Computed values

Within PBE+U, Mn4CoCdO8 in F-43m, no. 216 is found to have a cell volume per atom of 11.9 Å^3/atom.

Within r²SCAN, VMnO2S2 in Pm, no. 6 (8 GPa) (remark: doubtful) is found to have a cell volume per atom of 12.8 Å^3/atom.

Within PET-OMAD-S (machine-learned potential), Tl3Br2I in P-6m2, no. 187 (under uniaxial strain of -0.5% in the [0001] direction) is found to have a cell volume per atom of 36.9 Å^3/atom.

Within PET-MAD-S 1.6 (machine-learned potential), PbGeSi14 in P-42m is found to have a cell volume per atom of 21.3 Å^3/atom.

Within MACE-MPA-0 (machine-learned potential), Ba2AlTaO6 in P4/mmm is found to have a cell volume per atom of 13.4 Å^3/atom.

V3TaSi3Ge in Pm, no. 6 was studied in PBEsol, where its cell volume per atom equals 13.9 Å^3/atom.

Y2Sr2CP2 in P-6m2, no. 187 was studied in PBE, where its cell volume per atom equals 27.2 Å^3/atom.

Within PBE, VNiNaO4 in Cmcm, no. 63 is found to have a cell volume per atom of 11.8 Å^3/atom.

Within LDA, Sc2Ge2Se5 in P-3m1, no. 164 is found to have a cell volume per atom of 22.1 Å^3/atom.

Within PBEsol, cubic spinel Rh2CuO4 (under uniaxial strain of -0.75% in the [110] direction) is found to have a cell volume per atom of 10.9 Å^3/atom. Measurements on unstrained Rh2CuO4 (I41/amd) find a volume of 10.76 Å³/atom (295 K, diffraction).

HfZrO4 in Pc (-1% biaxial strain in the (001) plane) was studied in PBE, where its cell volume per atom equals 11.4 Å^3/atom.

Within PBE+D3, ordered Sn0.75Ge0.25O2 in P2/m, no. 10 is found to have a cell volume per atom of 13.4 Å^3/atom.